Zr2TiGe6 (space group C222) was studied in r2SCAN+SOC, where its ΔHf equals -0.46 eV/atom.
Within PET-MAD-S 1.6 (machine-learned potential), Co3CuSe4S4 (space group C2/m) (+4.5% shear strain between [010] and [100]) is found to have an E(ε) − E(0) of 2.749 meV atom⁻¹ and a τ_shear of 1.121 GPa.
orthorhombic Ba2Lu2O5 (space group Ima2) was studied in DFT (r2SCAN), where its electron effective mass m* equals 0.52 m₀.
orthorhombic lutetium tantalate (space group Cmc2_1) (uniaxial ε_[001] = +3%, ε⊥ = 0) was studied in DFT (r2SCAN), where its hole effective mass (harmonic mean over directions) equals 2.083 m₀, its E(ε) − E(0) equals 8.305 meV atom⁻¹ and its uniaxial stress σ (positive in tension) equals 6.936 GPa.
Within DFT (PBEsol), cubic MgPd2Ag (space group F-43m) is found to have a density of states within about 0.2 eV of the Fermi energy of 0.338 states/eV per atom, a mean Fermi speed of 7.556 10⁵ m/s and a relative total energy (P4/mmm phase taken as zero) of 88.00 meV atom⁻¹.
Within WC, monoclinic CoPd2NiSi4 (space group Pm) is found to have a density of states within about 0.2 eV of the Fermi energy of 0.270 states/eV per atom.
cubic Np3Te4 (space group I-43d) was studied in DFT (r2SCAN), where its average volume per atom equals 30.7 A^3/atom. When Np3Te4 (I-43d) is measured, the volume is 29.71 Å³/atom (diffraction).
VPtAl (space group P63/mmc) was studied in DFT (LDA), where its magnetic moment equals 0.00 μB/atom.
tetragonal MoTi4N5 (space group I4/mmm) was studied in SCAN, where its density of states within about 0.2 eV of the Fermi energy equals 0.423 states/eV per atom.
SrIr3Ga2 (space group P6/mmm) was studied in r2SCAN+rVV10 (remark: doubtful: it includes the strain energy of another functional's geometry), where its ΔHf equals -0.56 eV/atom.
cubic K3SeF (space group Pm-3m) was studied in PET-OMat-S (machine-learned potential), where its bulk elastic modulus equals 22 GPa.
rhombohedral CsBiCl6 (space group R-3m) was studied in DFT (PBEsol), where its frequency of the lowest Γ-point optical mode (negative values denote imaginary frequencies) equals -33.74 cm^-1.
Within DFT (r2SCAN), hexagonal MnNi6Cd (space group P-6m2) is found to have a mass per unit volume of 8.972 g cm⁻³, an average nearest-neighbor distance ⟨dNN⟩ of 2.502 Å, a lattice constant a of 5.177 Å, a lattice parameter c of 4.143 Å and a Cd-site bond length averaged over the 12 nearest neighbours of 2.598 Å.
cubic TiCoPtZn (space group F-43m) (with the lattice vectors of TiCoNiZn) was studied in PBEsol+DMFT, where its largest long-lived d-shell local moment in the paramagnetic state equals 0.508 μB, its max. d-shell μ_inst equals 1.592 μB and its quasiparticle mass enhancement equals 1.736.
tetragonal ordered Al0.8Ga0.2P (space group I-4) (with the lattice vectors of Al4GaAs5) was studied in PET-MAD-S 1.6 (machine-learned potential), where its bulk elastic modulus equals 52 GPa.
Within DFT (r2SCAN), orthorhombic Ti6Cr5Al (space group Immm) (remark: doubtful: it includes the strain energy of another functional's geometry) is found to have a ΔHf of 0.03 eV/atom.
Within DFT (LDA), Sn8Se5STe2 (space group F222) (remark: doubtful: it includes the strain energy of another functional's geometry) is found to have a ΔHf of -0.43 eV/atom.
Within TM, cubic Ca2WInO6 (space group Fm-3m) (under 2 GPa) is found to have an average volume per atom of 13.1 A^3/atom.
Within DFT (PBEsol), tetragonal MnFe4Al3 (space group P4/mmm) (uniaxial ε_[001] = +2%, ε⊥ = 0) is found to have an average nearest-neighbor distance ⟨dNN⟩ of 2.437 Å, a min. Fe–1NN distance of 2.399 Å and a maximum first-shell bond length around iron of 2.997 Å.
Within HSE06+D3, orthorhombic carbon disulfide (space group Pnma) (remark: without LO-TO splitting) is found to have a highest phonon wavenumber at q = 0 (without LO–TO splitting) of 1574 cm^-1. Measurements on CS2 (Cmce) find a highest zone-centre phonon of 1530 cm⁻¹ (ATR infrared).
Within DFT (PBEsol), orthorhombic ZrZnPbAl (space group Pmmm) (-2.4% isotropic strain within the (001) plane) is found to have a density of states within about 0.2 eV of the Fermi energy of 0.421 states/eV per atom, a mean Fermi speed of 5.752 10⁵ m/s, an E(ε) − E(0) of 8.951 meV atom⁻¹ and a half-trace of the in-plane stress tensor (compression negative) of -3.206 GPa.
Within HSEsol, tetragonal Y2Co5As2 (space group P4/mmm) is found to have a density of states within about 0.2 eV of the Fermi energy of 0.224 states/eV per atom, an electron spin polarization in an energy window around EF of 2.82 % and a maximum spin magnetic moment on a single atom of 1.856 μB.
Within DFT (LDA), trigonal PdAu2In2 (space group P-3m1) (with the lattice vectors of CoAu2In2) is found to have a calculated E_gap of 0.00 eV.
Within DFT (PBEsol), cubic lanthanum stannate (space group Fd-3m) (uniaxial ε_[001] = -3%, ε⊥ = 0) is found to have a hole effective mass (harmonic mean over directions) of 0.979 m₀, an E(ε) − E(0) of 10.87 meV atom⁻¹ and a uniaxial stress σ (positive in tension) of -8.468 GPa.
Within GFN1-xTB (tight binding), WZrS4 (space group Cmm2) (remark: doubtful: it relaxed to a cell whose proportions differ from the given one's by over 8%) is found to have a frequency of the lowest Γ-point optical mode (negative values denote imaginary frequencies) of 92.12 cm^-1.
Within DFT (r2SCAN), tetragonal TaAlGe (space group I4mm) is found to have a mass per unit volume of 9.613 g cm⁻³, an average nearest-neighbor distance ⟨dNN⟩ of 2.749 Å, a lattice constant a of 3.310 Å, a lattice parameter c of 8.847 Å and a Ta-site bond length averaged over the 14 nearest neighbours of 2.950 Å.
Within DFT (r2SCAN), HgSnS (space group P3m1) (remark: doubtful: the gap is so narrow that the bands may be inverted) is found to have a hole effective mass (harmonic mean over directions) of 0.454 m₀.
rhombohedral SiNH6F (space group R3m) (under 1 GPa) was studied in rev-vdW-DF2, where its median photon energy hν for optical transitions equals 9.865 eV.
tetragonal Zr2NbGe2 (space group P4/mbm) was studied in DFT (PBEsol), where its density of states within about 0.2 eV of the Fermi energy equals 0.492 states/eV per atom, its modulus of rigidity (Hill average) equals 100.1 GPa, its E_VRH equals 247.0 GPa, its second-order elastic constant C11 equals 292.8 GPa, its second-order elastic constant C12 equals 96.87 GPa and its second-order elastic constant C13 equals 96.47 GPa.
Within hybrid DFT (HSE06), MnRuP (space group P-62m) (remark: not the ground state) is found to have a magnetic moment of 1.38 μB/atom.
CaLuCuS3 (space group Cmcm) was studied in MACE-MPA-0 (machine-learned potential) (remark: without LO-TO splitting), where its highest phonon wavenumber at q = 0 (without LO–TO splitting) equals 298 cm^-1.
rhombohedral Hg5Zn2Te7 (space group R-3m) was studied in BEEF-vdW (remark: doubtful), where its density of states within about 0.4 eV of the Fermi energy equals 0.505 states/eV per atom.